{"compound": "NaNpWO4(SO4)", "space_group": "C2", "method": "r²SCAN+U", "V/N [Å3/atom]": 13.0}
{"compound": "monoclinic Co-Ru compound Co5Ru", "space_group": "Cm", "method": "r²SCAN", "V/N [Å3/atom]": 11.3}
{"compound": "triclinic lanthanum copper oxide La2Cu2O5", "space_group": "P-1", "expt.": "La2Cu2O5 (Pbam): volume 12.44 Å³/atom (10 K, diffraction)", "method": "r²SCAN", "V/N [Å3/atom]": 12.9}
{"compound": "triclinic strontium chromium fluoride Sr5Cr3F19", "space_group": "P1", "method": "r²SCAN+U", "V/N [Å3/atom]": 13.7}
{"compound": "rhombohedral Pd-Pt-Au compound Pd2PtAu2", "space_group": "R-3m", "method": "r²SCAN", "V/N [Å3/atom]": 16.0}
{"compound": "Ag4Au5Zn", "space_group": "P4/mmm", "method": "r²SCAN", "V/N [Å3/atom]": 17.0}
{"compound": "tetragonal yttrium rhodium boride YRh2B2", "space_group": "I4/mmm", "method": "r²SCAN", "V/N [Å3/atom]": 13.7}
{"compound": "tetragonal Y-Sc-Rh compound Y5Sc4Rh4", "space_group": "I4/m", "method": "r²SCAN", "V/N [Å3/atom]": 22.8}
{"compound": "orthorhombic calcium bismuth sulfide Ca4BiS2", "space_group": "Cmcm", "method": "r²SCAN+rVV10", "V/N [Å3/atom]": 27.5}
{"compound": "orthorhombic GeW6O18", "space_group": "Amm2", "method": "r²SCAN+U", "V/N [Å3/atom]": 14.6}
{"compound": "ScZrFe2Ge2C", "space_group": "Cm", "method": "r²SCAN", "V/N [Å3/atom]": 14.7}
{"compound": "hexagonal Sc-Zn-Ga compound Sc5ZnGa3", "space_group": "P63/mcm", "method": "r²SCAN", "V/N [Å3/atom]": 19.7}